Calculated properties

Within HSE, a hafnium dopant on a titanium site (next to 6 Ga and 6 Ti) in orthorhombic Ti2Ga in Cmcm, No. 63 (12.5% Hf doping) is found to have a density of states within about 0.4 eV of the Fermi energy of 0.553 states/eV per atom.

A neutral rhodium-on-arsenic antisite in tetragonal BaFeRhAs2 in I-4m2, No. 119 (25-atom simulation cell) was studied in r2SCAN+rVV10 (remark: doubtful: the cells may be in different spin or electronic states, so their differences needn't come from the stated change), where its density of states within about 0.4 eV of the Fermi energy equals 0.670 states/eV per atom and its net spin magnetic moment per cell equals 13.06 μ_B.

Within GGA-PBEsol, tetragonal ordered Lu2Sn0.5Ge0.5Te in I-4, No. 82 (remark: doubtful: the gap is so narrow that the bands may be inverted) is found to have an effective mass of electrons of 0.66 mₑ.

Within GGA-PBEsol, an antimony dopant on a tellurium site (next to 4 Cd) in trigonal MgCd5S4Te2 in P3m1, No. 156 (1/8 substitution) is found to have a substitution energy E_sub of 1.2 eV.

Within HSE03, a tetragonal Ti2Au(001) slab in I4/mmm, No. 139 (5.6 Å slab) is found to have a density of states within about 0.2 eV of the Fermi energy of 2.078 states/eV per atom.

Within HSE, a neutral oxygen interstitial defect in rhombohedral BaTi4S8 in R-3m, No. 166 (26-atom cell, μi = μi(pure element)) (remark: doubtful: it includes the strain energy of another functional's geometry) is found to have a formation energy of -0.7 eV.

orthorhombic Mg2In6Ga in Immm, No. 71 was studied in r²SCAN, where its average nearest-neighbor distance around In (CN = 12) equals 3.232 Å.

Within GGA-PBEsol, a trigonal YSc2S3(11-20) slab in P-3m1, No. 164 (3.7 Å slab) is found to have a work function of 3.0 eV.

A neutral scandium-site vacancy in tetragonal ScIrCoB2 in I-4m2, No. 119 (25-atom simulation cell) was studied in OFR2, where its density of states within about 0.4 eV of the Fermi energy equals 0.480 states/eV per atom.

Within PET-OMat-S (machine-learned potential), V4Cr5 in I4/mmm is found to have an E_form of -0.1 eV per atom.

Within LC-ωPBE, monoclinic ordered In0.5Ga0.5P0.375As0.625 in Pm, No. 6 is found to have a computed widest gap in the density of states around EF of 5.482 eV and a computed energy gap between occupied and unoccupied states of 5.482 eV.

monoclinic Ni2AuAgSn4 in C2/m, No. 12 was studied in r²SCAN, where its density of states within about 0.4 eV of the Fermi energy equals 0.432 states/eV per atom.

Within r2SCAN+rVV10, a neutral gallium-on-magnesium antisite (next to 8 Au) in monoclinic Mg5Au6Ga in C2/m, No. 12 (24-atom simulation cell) (remark: doubtful) is found to have a density of states within about 0.4 eV of the Fermi energy of 0.313 states/eV per atom.

A neutral platinum-site vacancy (site 2 of 5) in tetragonal Mg3ScPt12 in P4/mmm, No. 123 (32-atom simulation cell) was studied in r²SCAN, where its density of states within about 0.4 eV of the Fermi energy equals 0.725 states/eV per atom.

Within GGA-PBEsol, rhombohedral Co2AgCu in R3m, No. 160 is found to have a cell volume per atom of 12 Å³/atom.

tetragonal ordered Mg0.2Hg0.8O in I4/m, No. 87 was studied in MACE-MPA-0 (machine-learned potential), where its stiffness matrix element C44 equals 32.52 GPa, its highest phonon frequency at q = 0 for the cell used in the calculation equals 397.3 cm-1, its ν_VRH equals 0.359, its polycrystalline longitudinal elastic wave velocity vl equals 2.957 km/s, its shear sound speed (polycrystalline) equals 1.385 km/s and its Debye temperature from elastic wave velocities equals 189.8 K.

Within r²SCAN, monoclinic In3Ga4AsSb6 in Cm, No. 8 is found to have an a of 7.663 Å, a lattice constant b of 4.424 Å and a length of lattice vector c of 25.48 Å.

Within r2SCAN+rVV10, a tetragonal Ti3MoNi2(110) slab in P4/mmm, No. 123 (6.6 Å slab) (remark: doubtful: it includes the strain energy of another functional's geometry) is found to have an E_surf of 2.4 J m⁻².

An arsenic dopant on a tellurium site (next to 5 Pb and 1 Sn) in monoclinic Pb3Sn2HgTe6 in Pm, No. 6 (1/12 substitution) was studied in DFT-LDA (remark: doubtful: the cells may differ in a second way, such as a distortion that only some of them made, so their differences needn't come from the stated change), where its density of states within about 0.4 eV of the Fermi energy equals 0.340 states/eV per atom.

Within HSE12, Sc substituting for Nb (site 2 of 2) in NbSe2 in P63/mmc (1 in 12) is found to have a density of states within about 0.4 eV of the Fermi energy of 0.454 states/eV per atom.

tetragonal BaLaS2F in P4/nmm, No. 129 was studied in PET-MAD-S 1.6 (machine-learned potential), where its bulk modulus B equals 51 GPa.

a tetragonal CaSiN2(110) slab in I-42d, No. 122 (9.2 Å slab) was studied in HSEsol, where its computed energy gap equals 3.9 eV. In experiments on bulk CaSiN2 (Pbca), the optical gap is 4.5 eV (at an unstated temperature, by diffuse reflectance).

orthorhombic Fe4CoNiSn6 in Immm, No. 71 was studied in r²SCAN (remark: doubtful), where its cell volume per atom equals 18 Å³/atom.

a trigonal Nb6CN2(10-10) slab in P-31m, No. 162 (13.8 Å slab) was studied in vdW-DF3-opt2 (remark: doubtful: it includes the strain energy of another functional's geometry), where its E_surf equals 3.0 J m⁻².

tetragonal K2MgSnS4 in I-42m, No. 121 was studied in GAM, where its E_form equals -0.9 eV per atom.

Within r²SCAN, a tetragonal LaPt2Zn2(100) slab in I4/mmm, No. 139 (4.0 Å slab) is found to have a work function of 3.7 eV.

Within BEEF-vdW, a chlorine dopant on a sulfur site in monoclinic Y4PSe2S in P2/m, No. 10 (1/4 substitution) is found to have a substitution energy E_sub of 1.7 eV.

Within HSE03, Na substituting for Cu (site 2 of 2) in Cu3SbSe4 in I-42m (1 in 12) is found to have a density of states within about 0.4 eV of the Fermi energy of 0.084 states/eV per atom.

The (110) surface of Ni2AgSi in P4/mmm (3.9 Å film) was studied in HSE, where its density of states within about 0.2 eV of the Fermi energy equals 0.382 states/eV per atom.

As substituting for Sb (site 1 of 3) in In2Al2PSb3 in P1 (1 in 12) was studied in HSE, where its substitution energy E_sub equals -0.3 eV.

P substituting for B in YB6 in Pm-3m (1 in 48) was studied in GGA-PBEsol, where its density of states within about 0.4 eV of the Fermi energy equals 0.138 states/eV per atom.

Within PBEsol+D3(BJ), Ge substituting for P in H6PNO4 in I-42d (1 in 4) (remark: doubtful: the cell's symmetry or starting geometry may have kept it from a lower structure) is found to have a largest local spin magnetic moment μ_spin of 0.095 μ_B.